HfSnSe2Te2 (P-3m1, no. 164) by HSE06 => calculated band-gap energy 0.0 eV
ZnPbSn2P3Sb (P1, no. 1), biaxial ε∥ = +1%, (100) plane by PBEsol => lowest q = 0 optical phonon frequency ν_opt (minus sign if imaginary) 50.19 1/cm
Sc2Se3 (Immm, no. 71), +0.5% strain applied along the [010] axis by SCAN+rVV10 => calculated band-gap energy 0.9 eV [experiment: unstrained Sc2Se3 (Fddd): band gap 2.13 eV]
chalcopyrite ZnGeSb2 by LDA => lowest q = 0 optical phonon frequency ν_opt (minus sign if imaginary) 51.67 1/cm
Hf2Al (P-62m, no. 189) by r2SCAN => formation enthalpy -0.2 eV/atom
VZnSe2 (P-4m2, no. 115), in the VMnSe2 lattice by LDA => net magnetic moment μ 0.0 μ_B/atom
CoPt (P4/nmm, no. 129) by PBEsol => longitudinal sound speed in the polycrystalline material 5.032 km s⁻¹, S-wave velocity of the polycrystalline material 2.664 km s⁻¹, θD from elastic constants 378.1 K
SrAl2O4 (P6_322, no. 182) by HSE06 => volume per atom 14 Å³ per atom [experiment: SrAl2O4 (P21): volume 13.71 Å³/atom (diffraction)]
AlSBr (C2/m, no. 12) by HSE06+D3 => calculated smallest valence-to-conduction band gap at the same k-point 4.404 eV
NaAg3ZrSe4 (P-43m), -2% biaxial strain in the (111) plane by optB88-vdW => calculated band-gap energy 1.0 eV
ZrWSn2Se6S2 (C2/m, no. 12) by r2SCAN => volume per atom 26 Å³ per atom
BiScSb2S6 (R3m, no. 160) by r2SCAN+D3(BJ) => calculated density 4.780 g/cm3, average nearest-neighbour interatomic distance 2.661 Å, a 3.870 Å, c-axis lattice parameter 55.42 Å, mean bond length between the Sc site and its 6 nearest neighbours 2.633 Å
Zn4Pd2GaAl (P-6m2, no. 187) by r2SCAN => formation enthalpy -0.4 eV/atom
Si (Ia-3), +1% biaxial strain in the (110) plane by r2SCAN (remark: doubtful: differences from other cells or methods may come from unequal k-meshes, smearings or other settings; without LO-TO splitting) => highest phonon wavenumber at q = 0 (without LO–TO splitting) 451 1/cm [experiment: unstrained Si (diamond, Fd-3m): highest zone-centre phonon 520.2 cm⁻¹ (single crystal, 298 K, Raman scattering)]
Nb2RuNiSn2 (I-42d, no. 122) by TPSSh => calculated smallest valence-to-conduction band gap at the same k-point 0.904 eV
cotunnite HfO2, -2% strain applied along the [010] axis by r2SCAN => lowest q = 0 optical phonon frequency ν_opt (minus sign if imaginary) 88.49 1/cm, direction-averaged optical dielectric constant 5.332, directionally averaged long-wavelength refractive index 2.309 [experiment: unstrained HfO2 (phase not stated): electronic permittivity 4 (from refractive index squared), refractive index 1.95 (infrared)]
RuPdInGa (Pmmm) by r2SCAN => volume per atom 15 Å³ per atom
WC-type NbN (P-6m2) by OFR2 => volume per atom 11 Å³ per atom [experiment: volume 10.44 Å³/atom (diffraction)]
Pt5Cd (P4/mmm, no. 123) by vdW-DF-C09 (remark: without LO-TO splitting) => highest phonon wavenumber at q = 0 (without LO–TO splitting) 192 1/cm
InGa3PAs3 (R3m, no. 160), +2% strain applied along the [1-100] axis by HSE06 => calculated band-gap energy 0.7 eV
InAl2 (I4/mmm) by PET-OMat-S (machine-learned potential) => C44 3.96 GPa, Poisson's ratio from the Hill-averaged bulk and shear moduli 0.405
In2STe2 (Imm2, no. 44) by PET-OMAD-S (machine-learned potential) => isotropic average of the lattice thermal conductivity tensor at 300 K 1.979 W/(m·K), isotopically pure lattice thermal conductivity κ_pure at 300 K, averaged over x, y and z 1.994 W/(m·K)
KLiPdF6 (P312, no. 149) by PBEsol => bulk elastic modulus 28 GPa
BeGeN2 (I-42d, no. 122) by r2SCAN => volume per atom 9 Å³ per atom